Al3PSb2 in Imm2 ((001) in-plane biaxial strain of +1.5%) was studied in r2SCAN (remark: without LO-TO splitting), where its highest phonon wavenumber at q = 0 (without LO–TO splitting) equals 407 cm-1. Nb2Fe3Co in R-3m was studied in HSE06 (remark: doubtful), where its bulk modulus K equals 153 GPa. Within HSE03, TiAg in Pmma ((010) in-plane biaxial strain of -2.4%) is found to have an atomic volume of 17.0 A^3/atom. As measured, unstrained TiAg (P4/mmm) has a volume of 17.17 Å³/atom (diffraction). Within HSE06, RbPbI3 in I4/mcm (remark: without LO-TO splitting) is found to have a highest phonon wavenumber at q = 0 (without LO–TO splitting) of 113 cm-1. Within r2SCAN, BaY3Al8 in P3m1 is found to have a mass per unit volume of 4.005 g/cc, a mean NN distance of 2.942 Å, a unit-cell edge length a of 5.667 Å, a c lattice constant of 9.239 Å and a mean distance between the yttrium site and the 16 closest atoms of 3.342 Å. Within r²SCANh, KLaIn2I6 in R3 is found to have a calculated min. direct gap of 3.397 eV. GaNbO4 in F-43m (under uniaxial strain of +1.5% in the [110] direction, other dimensions fixed) was studied in N12, where its calculated band-gap energy equals 5.14 eV. Within WC, alpha′-Ag3In in Pm-3m (-1% [111] uniaxial strain) (remark: doubtful: the k-mesh, or the interpolation on it, may be too coarse) is found to have a strain energy of 0.209 meV/atom and a uniaxial stress (tension positive) of -0.720 GPa. V5S4 in I4/m was studied in r2SCAN (remark: without LO-TO splitting), where its highest phonon wavenumber at q = 0 (without LO–TO splitting) equals 421 cm-1. Within PBEsol, AgBr in P42/mnm is found to have a ΔHf of -0.36 eV per atom. Experiment gives AgBr (cubic, Fm-3m) a formation enthalpy of -99.5 kJ/mol (293 K). Within SevenNet-0 (machine-learned potential), PtLiAgSb in F-43m (in the PtPdAgSb lattice) is found to have a lowest zone-centre optic mode frequency (negative when imaginary) of 91.73 cm-1. SnTe in R3m was studied in PBEsol (remark: doubtful: the cell may not be fully relaxed; without LO-TO splitting), where its highest phonon wavenumber at q = 0 (without LO–TO splitting) equals 39 cm-1. As measured, SnTe (rock salt, Fm-3m) has a zone-centre TO phonon of 3.2 meV (4 K). baddeleyite TiO2 was studied in HSE06, where its atomic volume equals 9.6 A^3/atom. In the lab, it shows a volume of 8.68 Å³/atom (diffraction). PdPt2Te3Se3 in R3 was studied in r²SCAN+rVV10, where its atomic volume equals 22.4 A^3/atom. Within PBEsol, HfV2C2 in R-3m is found to have a bulk modulus K of 225 GPa. Within r2SCAN, Ba3Hf2O7 in I4/mmm is found to have a lowest zone-centre optic mode frequency (negative when imaginary) of 64.43 cm-1, a one-third of the trace of the high-frequency dielectric tensor of 4.163, a mean long-wavelength refractive index of 2.040 and an optical anisotropy Δn (ne − no) of 0.011. Within r²SCAN+D3(BJ)-ATM, MgZnSe2 in Pmc21 is found to have a ΔHf of -1.13 eV per atom. CaAu5Zn in I-4m2 was studied in PET-OMat-S (machine-learned potential), where its lowest zone-centre optic mode frequency (negative when imaginary) equals 25.97 cm-1. Mg2Zn3Se5 in R3m was studied in r2SCAN, where its atomic volume equals 24.1 A^3/atom. Within PBEsol, AlInW2O8 in P-3m1 is found to have a G_VRH of 25.92 GPa, an isotropic Young's modulus in the Voigt–Reuss–Hill (VRH) scheme of 64.90 GPa, an elastic stiffness c11 of 130.7 GPa, an elastic stiffness c12 of 58.96 GPa and an elastic stiffness c13 of 18.70 GPa. CuAu-ordered CuGaS2 in P-4m2 was studied in LDA, where its ΔHf equals -0.69 eV per atom. Within PBEsol, Cs2NiF5 in P4/mmm (-2.4% uniaxial strain along [001]) is found to have a magnetization M of 0.00 μB/atom. S in Cmme (at a pressure of 8 GPa) was studied in rVV10, where its lowest zone-centre optic mode frequency (negative when imaginary) equals 126.0 cm-1. Within HSE06, YNi2GeP in I4mm (in the YRu2GeP lattice) is found to have a density of states within about 0.2 eV of the Fermi energy of 0.328 states/eV per atom.